Simulation summary

[r²SCAN] wurtzite CdSe (space group P63mc), +1.6% biaxial strain in the (11-20) plane: strain energy = 3.270 meV atom⁻¹, mean biaxial stress (tension positive) = 1.147 GPa
[GGA-PBE] trigonal NbTaC (space group P-3m1, trigonal), +0.75% biaxial strain in the (11-20) plane: volume per atom = 14.2 Å³ per atom
[GGA-PBE] trigonal ordered Ge0.75Si0.25 (space group P3m1, trigonal), -4.5% biaxial strain in the (0001) plane: unit-cell parameter a = 3.824 Å, unit cell dimension c = 13.34 Å, density ρ = 4.838 g/cm3, average distance from each atom to its closest neighbor = 2.381 Å, shortest Ge–neighbor distance in the first coordination shell = 2.366 Å, distance from Ge to its farthest first-shell neighbor = 2.476 Å
[GGA-PBEsol] rhombohedral ordered In0.5Al1.5O3 (space group R32, rhombohedral), +2% biaxial strain in the (0001) plane, other dimensions held: average distance from each atom to its closest neighbor = 1.924 Å, shortest In–neighbor distance in the first coordination shell = 2.106 Å, distance from In to its farthest first-shell neighbor = 2.266 Å
[AM05] rhombohedral NiCo3Mn (space group R3m, rhombohedral): density of states within about 0.2 eV of the Fermi energy = 1.377 states/eV per atom, spin polarization around the Fermi energy = -20.19 %, maximum atom-resolved spin moment = 1.529 μB
[GFN1-xTB (tight binding)] orthorhombic Ge4C (space group Imma, orthorhombic): calculated Eg = 0.00 eV
[PET-OMAD-S+D3(BJ) (machine-learned potential)] rhombohedral Bi2SSeTe (space group R3m, rhombohedral): volume per atom = 27.3 Å³ per atom
[MACE-MPA-0+D3(BJ) (machine-learned potential)] Al2SiO5 (space group Pnnm), +3% uniaxial strain along [001]: volume per atom = 11.0 Å³ per atom [experiment: unstrained Al2SiO5 (Pnnm): volume = 10.71 Å³/atom (295 K, diffraction)]
[PW91] VSn2 (space group P6422), +3.6% uniaxial strain along [0001]: net magnetization = 0.23 μB per atom
[GFN1-xTB (tight binding)] trigonal TaSi4C5 (space group P3m1, trigonal): volume per atom = 11.8 Å³ per atom
[DFT-LDA] trigonal As2YB3N6 (space group P3m1, trigonal): density of states within about 0.4 eV of the Fermi energy = 0.241 states/eV per atom
[GGA-PBEsol] CuPt-ordered InGaAs2 (space group R3m): volume per atom = 25.5 Å³ per atom